| crystal | symmetry | system | expt. | functional | remark | result |
|---|---|---|---|---|---|---|
| AcPtI (actinium platinum iodide) | - | bromine incorporated on the iodine sublattice in a sheet, 25% Br substitution | - | DFT-PBEsol | doubtful | electron affinity 3.94 eV |
| In3Ga3PAs5 | R3 | - | - | DFT-HSE06 | - | volume 25.1 Å³ per atom |
| ilmenite-type CuVO3 | R-3 | strontium incorporated on the vanadium sublattice, on 1 of 8 sublattice sites | - | DFT-PBEsol | - | net spin moment of the cell 3 μB; largest spin moment on one atom 0.323 μB |
| intermetallic Sc4PdGa3 | Pmm2 | neutral carbon interstitial defect, supercell of 32 atoms | - | DFT-r2SCAN | - | density of states within about 0.4 eV of the Fermi level 0.630 states/eV per atom |
| La3ScSn12 | P4/mmm | neutral C interstitial, 32-atom cell | - | r2SCAN+SOC | - | density of states within about 0.4 eV of the Fermi level 0.511 states/eV per atom |
| LiO | P-6m2 | neutral Li vacancy (site 1 of 2), 48-atom cell | undoped LiO (P63/mmc): optical gap = 3.0 eV (powder, 295 K, UV/Vis diffuse reflectance) | DFT-r2SCAN | - | calculated widest gap near the Fermi level 2.461 eV; calculated gap between filled and empty levels 0.000 eV |
| La6As2SeS3 | C2/m | neutral La vacancy (next to 2 As, 3 S and 1 Se), 36-atom cell | - | DFT-PBEsol | - | density of states within about 0.4 eV of the Fermi level 0.382 states/eV per atom |
| Pb6CdTe7 (lead cadmium telluride) | I4/mmm | neutral vacancy on the tellurium sublattice (site 2 of 4), vs. pure elements, 28 atoms/cell | - | mBEEF | doubtful: it includes the strain energy of another functional's geometry | defect formation energy 1.99 eV |